Computed values

half-Heusler HfCoSb in F-43m was studied in rev-vdW-DF2, where its shear modulus (isotropic average) equals 84.1 GPa, its isotropic Young's modulus equals 212 GPa, its ν (polycrystalline) equals 0.261, its elastic constant C11 equals 284 GPa, its elastic constant C12 equals 80.2 GPa and its elastic constant C13 equals 80.2 GPa. Experimentally, it has a Young's modulus of 192 GPa (sound velocities).

CuAl2-type dimanganese boride was studied in PET-OMATPES (a learned potential that was trained on r²SCAN), at its own relaxed structure and not DFT's, where its volume equals 9.1 Å³ per atom. Measurements on it find a volume of 9.29 Å³/atom (diffraction).

NaCl-type ytterbium monosulfide was studied in HSEsol, where its shear modulus (isotropic average) equals 48.4 GPa, its isotropic Young's modulus equals 115 GPa, its ν (polycrystalline) equals 0.191, its elastic constant C11 equals 157 GPa, its elastic constant C12 equals 15.0 GPa and its elastic constant C13 equals 15.0 GPa.

chalcopyrite copper aluminum sulfide was studied in RPBE, where its formation energy from the elements equals -0.76 eV/atom.

Within HSE, Bi3O4Cl in C2/c (geometry optimized with r2SCAN) is found to have a computed E_gap of 3.61 eV. As measured, it has an optical gap of 2.79 eV (at an unstated temperature, on a powder).

Within r²SCANh, forsterite (magnesium orthosilicate) is found to have a computed smallest direct gap of 6.62 eV. As measured, it has a band gap of 7.8 eV (forsterite).

Sr2InNbO6 in P21/c was studied in GGA-PBE (remark: of the electrons alone, at long wavelengths), where its RI equals 2.18 and its birefringence Δn equals 0.0103.

Within HSE, dithallium tritelluride in Cc is found to have an a-axis lattice constant of 12.097 Å, a lattice parameter b of 6.828 Å, a c lattice constant of 10.513 Å and a β angle of 121.55 degrees.